Simulation summary

MgMnRu4Ga2 (#123), at 5 GPa
functional: r2SCAN+rVV10
magnetization M: 0.17 Bohr magnetons per atom

Fe2Ni9Cu (#123)
functional: PBEsol+SOC
magnetization M: 0.90 Bohr magnetons per atom

SmScP2 (#166), on the lattice of LaScP2
functional: WC
magnetization M: 1.30 Bohr magnetons per atom

Ir4Co (#166)
functional: r²SCAN
magnetization M: 0.43 Bohr magnetons per atom

Fe2CoGe (#216)
functional: PBEsol
magnetization M: 1.25 Bohr magnetons per atom
expt.: saturation moment per atom = 1.25 μB (polycrystal, 5 K, SQUID magnetometry at 5 T)

HfMn2Zn3 (#123)
functional: HLE17
magnetization M: 0.00 Bohr magnetons per atom

Pd3Fe (#194)
functional: r²SCAN
magnetization M: 1.06 Bohr magnetons per atom
expt.: Pd3Fe (Cu3Au type, Pm-3m): saturation moment per atom = 1 μB (approximate value)

CrCo4Ga3 (#123)
functional: HSE06
magnetization M: 0.71 Bohr magnetons per atom
expt.: CoCr0.25Ga0.75 (alloy): saturation moment per atom = 0.35 μB (0 K, quenched, bulk magnetic measurements)